Simulation summary

epsilon-indium monoselenide; HSE06@PBE; theoretical band gap: 0.89 eV [experiment: band gap = 1.31 eV (4 K, near-band-edge photoluminescence peak)]
monoclinic Pt2PdTiSi4 (Pm); revPBE; heat of formation: -0.54 eV per atom
monoclinic ordered InP0.875As0.125 (Cm); HSE06@PBE; theoretical minimum direct band gap: 1.227 eV
trigonal AlB3N2P2 (P3m1), pressure: 1 GPa; GGA-PBE; cell parameter a: 2.720 Å; length of lattice vector c: 12.51 Å; mass density: 3.094 g/cm^3; average distance from each atom to its closest neighbor: 1.742 Å
rhombohedral ordered In1.5Al0.5O3 (R3); GGA-PBE; theoretical band gap: 1.63 eV
ScHf5 (P-62m); DFT-LDA; N(E) within ~0.2 eV of EF: 0.703 states/eV per atom
cubic tellurium (Pm-3m), (001) biaxial strain, ε∥ = +2%, ε⊥ = 0; DFT-LDA; N(E) within ~0.2 eV of EF: 0.573 states/eV per atom; mean magnitude of the group velocity on the Fermi surface: 15.33 10⁵ m/s; mean in-plane stress σ∥ (positive = tensile): 2.629 GPa
monoclinic ordered W0.25Mo0.75S3 (Pm); DFT-LDA; electron effective mass m*: 2.37 mₑ
hexagonal diamond (carbon); GGA-PBEsol; mass density: 3.543 g/cm^3; average distance from each atom to its closest neighbor: 1.535 Å; cell parameter a: 2.500 Å; length of lattice vector c: 4.162 Å; average of the 4 shortest interatomic distances from the C site: 1.541 Å [experiment: a = 2.518, c = 4.178 Å (polycrystal, XRD); C (graphite, P63/mmc): density = 2267 kg/m³]
Hf2ZrNbO8 (Pmm2); GGA-PBEsol; maximum first-shell bond length around oxygen: 2.603 Å
antifluorite dimagnesium carbide, uniaxial ε_[001] = -3.6%, ε⊥ = 0; GGA-PBEsol; electron effective mass m*: 0.26 mₑ
trigonal PbHfCSe (P3m1); rev-vdW-DF2; mass density: 8.789 g/cm^3; average distance from each atom to its closest neighbor: 2.376 Å; cell parameter a: 3.688 Å; length of lattice vector c: 7.645 Å; average of the 3 shortest interatomic distances from the Hf site: 2.196 Å
rhombohedral Si2CSn (R3m), pressure: 4 GPa; rev-vdW-DF2; N(E) within ~0.2 eV of EF: 0.262 states/eV per atom; mean magnitude of the group velocity on the Fermi surface: 9.887 10⁵ m/s
orthorhombic CaNi2O4 (Cmcm); GGA-PBE; mass density: 5.173 g/cm^3; average distance from each atom to its closest neighbor: 1.974 Å; cell parameter a: 3.066 Å; b: 9.681 Å; length of lattice vector c: 9.580 Å; d_min(Ni–any atom): 1.879 Å
monoclinic Ba2Cr2SiO7 (P2_1); r2SCAN meta-GGA; theoretical lowest unoccupied minus highest occupied band energy on the Brillouin-zone sampling grid (can exceed the band gap, 0 if smaller than 0.1 eV): 0.84 eV
tetragonal MnMoB2 (I-4m2); GGA-PBE; N(E) within ~0.2 eV of EF: 0.328 states/eV per atom; spin polarization ratio near the Fermi energy: -29.70 %; highest spin magnetic moment among all atomic sites: 1.925 Bohr magnetons
trigonal lanthanum gadolinium oxide (P3m1); GGA-PBE; heat of formation: -3.44 eV per atom
YLuSi2O7 (C2), -2.25% biaxial strain in the (001) plane, other dimensions held; MACE-MPA-0+D3(BJ) (machine-learned potential); energy difference ΔE with respect to the unstrained lattice: 14.09 meV atom⁻¹; mean in-plane stress σ∥ (positive = tensile): -8.143 GPa
tetragonal Ge3S2Se (I4/mmm); PET-OMat-S (machine-learned potential) (remark: without LO-TO splitting); maximum zone-center phonon frequency (no LO-TO splitting): 188 cm⁻¹
Zr3AlC2 MAX phase; GGA-PBEsol; mean atomic volume: 15.6 Å3/atom
cubic perovskite LAO, uniaxial strain ∥ [111]: -3%; LDA (VWN); theoretical band gap: 3.34 eV [experiment: unstrained LaAlO3 (amorphous): band gap = 5.6 eV]
CdZn5SeTe5 (P3m1); PET-OMAD-S (machine-learned potential); mean atomic volume: 28.0 Å3/atom
rhombohedral ordered AlP0.5As0.5 (R3m), keeping the Ga2PAs lattice; GGA-PBEsol; elastic modulus C13: 46.87 GPa; elastic modulus C33: 159.1 GPa; elastic modulus C44: 37.38 GPa; VRH Poisson's ratio: 0.284; vL (polycrystal): 6.735 km/s; transverse sound velocity vt of the polycrystalline aggregate: 3.700 km/s
trigonal ordered Cd0.75Zn0.25Se (P3m1); WC; theoretical minimum direct band gap: 0.685 eV